First-principles data

Crystal & Symmetry & System & Functional & Remark & Result & measured \\
\hline
Mn3Cu3ZnAl5 & P4mm & - & GGA-PBEsol & - & volume 13 Å³ per atom & - \\
AlLaFe2O6 & R3 & - & PET-OMat-S (machine-learned potential) & - & bulk modulus 155 GPa & - \\
MnAlSn & P4/nmm & - & SevenNet-l3i5 (machine-learned potential) & - & shear modulus (Hill average) 41.06 GPa; Young's modulus (Hill average) 101.9 GPa; elastic constant C11 134.5 GPa; elastic constant C12 20.21 GPa; elastic constant C13 30.42 GPa; elastic constant C33 161.2 GPa & - \\
TiSn2Si3O12 & No. 3 & - & GGA-PBEsol & - & lattice constant a 5.740 Å; lattice constant b 5.108 Å; lattice constant c 9.274 Å; density 3.430 g/cm³; mean distance to the nearest neighbour 1.691 Å; β of the conventional cell 91.44 ° & - \\
Be3Mg intermetallic & No. 187 & - & r²SCAN & - & calculated band gap 0.0 eV & - \\
Ru3Cu & Pmm2 & - & LDA & doubtful: it includes the strain energy of another functional's geometry & formation energy 0.3 eV per atom & - \\
PbSiSe3 & R3m & +0.8% biaxial strain in the (0001) plane & rev-vdW-DF2 & - & volume 25 Å³ per atom & - \\
TiTaN2 & P4/mmm & +3% biaxial strain in the (001) plane, other dimensions held & GGA-PBEsol & - & density of states within about 0.2 eV of the Fermi level 0.475 states/eV per atom; energy relative to the unstrained cell 41.78 meV/atom; mean in-plane stress, positive in tension 21.09 GPa & - \\
magnesium cadmium zinc selenide Mg2CdZnSe4 & No. 8 & - & MACE-MPA-0 (machine-learned potential) & - & shear modulus (Hill average) 17.45 GPa; Young's modulus (Hill average) 46.43 GPa & - \\
lanthanum lutetium oxide & No. 156 & +2.4% (0001) biaxial strain & PBE+D3(BJ) & - & energy relative to the unstrained cell 12.71 meV/atom; mean in-plane stress, positive in tension 5.799 GPa & - \\
hafnium titanium aluminum carbide Hf3TiAl2C2 & No. 156 & - & LAK & - & density of states within about 0.2 eV of the Fermi level 0.291 states/eV per atom & - \\
ZrTaGe2 & Pmm2 & -2.4% uniaxial strain along [010] & GGA-PBEsol & - & density of states within about 0.2 eV of the Fermi level 0.577 states/eV per atom; energy relative to the unstrained cell 6.678 meV/atom; uniaxial stress, positive in tension -4.731 GPa & - \\
niobium tin telluride NbSnTe4 & - & two-dimensional (2D) nanosheet & GGA-PBE & - & mean distance to the nearest neighbour 2.833 Å; height between the outermost atoms 3.535 Å; lattice constant a 3.775 Å; lattice constant b 7.444 Å; mean distance from the Te site to its 3 nearest neighbours 2.920 Å & - \\
rock-salt lithium chloride & - & - & GGA-PBE & - & hole mass (harmonic mean over directions) 1.181 m_e & - \\
delafossite copper indium oxide & No. 166 & [0001] axis strained uniaxially by -1% & PET-OMat-S+D3(BJ) (machine-learned potential) & without LO-TO splitting & highest zone-center phonon 658 cm⁻¹ & unstrained CuInO2 (3-layer polytype, R-3m): highest zone-centre phonon = 678 cm⁻¹ (powder, Raman) \\
barium strontium hafnium oxide BaSrHf2O6 & No. 123 & pressurized to 12 GPa & LDA & - & electron effective mass 0.42 electron masses & - \\
cesium silver yttrium iodide Cs2AgYI6 & No. 225 & - & GGA-PBEsol & - & shear modulus (Hill average) 8.35 GPa; Young's modulus (Hill average) 22.21 GPa; elastic constant C11 35.18 GPa; elastic constant C12 15.16 GPa; elastic constant C44 7.39 GPa & - \\
ordered NiGe0.25Si0.75 & No. 6 & - & GGA-PBE & - & volume 13 Å³ per atom & - \\
Si4GeC3 & No. 215 & [111] axis strained uniaxially by +0.5% & GGA-PBE & doubtful & density of states within about 0.2 eV of the Fermi level 0.114 states/eV per atom & - \\
TiTa intermetallic & No. 166 & - & rev-vdW-DF2 & - & volume 18 Å³ per atom & - \\
monoclinic HfO2 & P21/c & at 9 GPa & GGA-PBEsol & - & calculated band gap 4.3 eV & HfO2 (monoclinic, P21/c) at ambient pressure: band gap = 6.0 eV (approximate) \\
silicon diselenide & No. 5 & - & GGA-PBEsol & - & electron effective mass 0.48 electron masses & - \\
FeCu3 intermetallic & No. 123 & - & GGA-PBE & - & volume 12 Å³ per atom & - \\
Si5Ge7 & No. 5 & - & r²SCAN & - & formation energy 0.2 eV per atom & - \\
niobium tungsten sulfide NbWS4 & No. 187 & - & PBE+D3(BJ) & - & lowest optical phonon at the zone centre (negative if imaginary) 27.86 cm⁻¹ & - \\
h-tungsten trioxide & No. 191 & - & GGA-PBE & - & shear modulus (Hill average) 113.4 GPa; Young's modulus (Hill average) 281.5 GPa; elastic constant C11 378.5 GPa; elastic constant C12 86.65 GPa; elastic constant C13 31.88 GPa & - \\
Sn2W2S4Te3Se & - & two-dimensional (2D) nanosheet & LDA & doubtful & work function 5.5 eV & - \\
Co3PdNi3 intermetallic & No. 146 & - & LAK & doubtful: it includes the strain energy of another functional's geometry & formation energy 0.1 eV per atom & - \\
Bi2InSbSe6 & - & two-dimensional (2D) nanosheet & GGA-PBE & doubtful & ionization energy 5.5 eV & - \\
hafnium manganese oxide HfMn5O6 & No. 174 & - & GGA-PBE & not the ground state & magnetic moment 1.7 μB per atom & - \\
molybdenum chromium oxide MoCrO6 & No. 38 & +0.75% (001) biaxial strain & GGA-PBEsol & - & hole mass (harmonic mean over directions) 1.501 m_e; energy relative to the unstrained cell 0.785 meV/atom; mean in-plane stress, positive in tension 1.405 GPa & - \\
aluminum nitride & - & pressurized to 6 GPa & r²SCAN+D4 & - & volume 10 Å³ per atom & AlN (P63mc) at ambient pressure: volume = 10.43 Å³/atom (diffraction) \\